Computed values

Cs6TiVO7 in Pc by PBE+U → volume 25.1 Å³/atom
NiSb2 in Pnnm, -2.4% biaxial strain in the (001) plane by DFT (PBE) → longest distance from Ni to its first shell of neighbours 2.585 Å, strain normal to the (001) plane 2.102 %
In3As2Sb in P3m1, -0.75% uniaxial strain along [11-20] by DFT (PBEsol) → volume 30.3 Å³/atom
anti-NiAs-type NbN, started as P63/mmc (form 2) by DFT (PBE) → volume 10.6 Å³/atom; vs measured: volume = 10.55 Å³/atom (diffraction)
ZrTe2I2, sheet by DFT (r2SCAN) → ionization energy 5.59 eV
monoclinic ordered Sc0.5Al0.5N in Cm, #8 by r2SCAN0 → calculated band gap 4.91 eV
orthorhombic ordered In0.8Ga0.2P0.4As0.6 in Imm2, #44, +3% biaxial strain in the (100) plane by r2SCAN+rVV10 → volume 27.0 Å³/atom
rhombohedral ordered Ge0.25Si0.75 in R3m, #160, at 1 GPa by GW (G0W0@PBE) → calculated band gap 1.02 eV
InAlN2 in P3m1, +1% biaxial strain in the (0001) plane by DFT (PBEsol) → volume 13.1 Å³/atom
lead mercury selenide (PbHgSe2), two-dimensional (2D) nanosheet, +0.75% biaxial strain in its plane by DFT (LDA) → hole mass (harmonic mean over directions) 0.078 m_e, energy relative to the unstrained cell 0.849 meV/atom, mean in-plane stress, positive in tension 0.492 N/m
trigonal indium scandium aluminum nitride (In4ScAlN6) in P3m1, #156, at 15 GPa by hybrid DFT (HSE06) → calculated smallest direct gap 2.005 eV
NbMo2ReS8 in Imm2 by PBE+D3(BJ) → volume 17.4 Å³/atom
monoclinic platinum nickel silicide (Pt3NiSi4) in Pm, #6 by DFT (PBE) → volume 14.6 Å³/atom
indium telluride (InTe), two-dimensional (2D) nanosheet, on the lattice of InSe by HSE06@PBE → calculated smallest direct gap 2.449 eV
sinoite (Si2N2O), +1.5% biaxial strain in the (010) plane by DFT (PBE) → volume 12.5 Å³/atom; vs measured: unstrained Si2N2O (Cmc21): volume = 11.76 Å³/atom (diffraction)
Ba2ZrTiO6 in P4mm by rigid-ion Morse (force field) (remark: doubtful; without LO-TO splitting) → top optical phonon 856 cm-1
GaBi3Se3Te3, two-dimensional (2D) nanosheet by DFT (PBE) → calculated band gap 0.55 eV
tetragonal lead niobium tin oxide (Pb2NbSnO6) in P4/mmm, #123 by DFT (PBEsol) → density 8.857 g/cm³, mean distance to the nearest neighbour 2.182 Å, lattice constant a 4.077 Å, lattice constant c 8.143 Å, mean distance from the Nb site to its 6 nearest neighbours 2.016 Å
β-Mo2N, -0.75% uniaxial strain along [100] by DFT (PBEsol) → volume 11.7 Å³/atom; vs measured: unstrained Mo2N (I41/amd): volume = 11.76 Å³/atom (diffraction)
monoclinic ordered Zr0.25Ti0.75Si in Pm, #6, +0.75% shear strain between [001] and [010] by rSCAN → calculated band gap 0.00 eV
2H-ZnS by DFT (PBEsol) → elastic constant C33 149.2 GPa, elastic constant C44 28.21 GPa; vs measured: C33 = 140 GPa (single crystal, ultrasonic), C44 = 28.6 GPa
Sb2S5 in C2/m by DFT (PBEsol) → energy of formation 0.06 eV/atom
IrCo3 in Pm-3m, on the lattice of TaCo3 by AM05 → density of states within about 0.2 eV of the Fermi level 1.605 states/eV per atom, spin polarisation near the Fermi level -12.47 %, largest spin moment on one atom 1.335 μB
vacancy-ordered double perovskite SnCs2Cl6, -1% biaxial strain in the (001) plane by PBE0@PBE → calculated band gap 4.68 eV; vs measured: unstrained SnCs2Cl6 (Fm-3m): optical gap = 4.66 eV (diffuse reflectance)
monoclinic Ge2SiN4 in Cc, #9 by DFT (PBEsol) → lattice constant a 6.731 Å, lattice constant b 9.451 Å, lattice constant c 5.789 Å, density 5.078 g/cm³, mean distance to the nearest neighbour 1.782 Å, β of the conventional cell 125.4 °
WSSe, sheet by DFT (r2SCAN) (remark: doubtful) → electron affinity 3.51 eV
GeHf3C3Sn in R3m by DFT (PBEsol) → density 9.002 g/cm³, mean distance to the nearest neighbour 2.190 Å, lattice constant a 3.470 Å, lattice constant c 40.48 Å, mean distance from the Hf site to its first shell of neighbours 2.128 Å
tetragonal barium scandium bismuth oxide (Ba2ScBiO6) in P4/mmm, #123 by DFT (PBE) → energy of formation -2.35 eV/atom
Fe7PtPd6 in P4/mmm by DFT (PBEsol) → lattice constant a 2.672 Å, lattice constant c 25.93 Å, density 10.98 g/cm³, mean distance to the nearest neighbour 2.645 Å, shortest distance from Pt to its first shell of neighbours 2.653 Å, longest distance from Pt to its first shell of neighbours 2.672 Å
Fe3AlGe in Pm-3m by DFT (PBEsol) → volume 15.6 Å³/atom
CuPt-ordered InP0.5As0.5, -1% biaxial strain in the (0001) plane by GFN1-xTB (tight binding) → energy relative to the unstrained cell 1.728 meV/atom, mean in-plane stress, positive in tension -1.007 GPa
rhombohedral PtLa2SiO6 in R-3, #148 by DFT (PBEsol) → density of states within about 0.2 eV of the Fermi level 0.774 states/eV per atom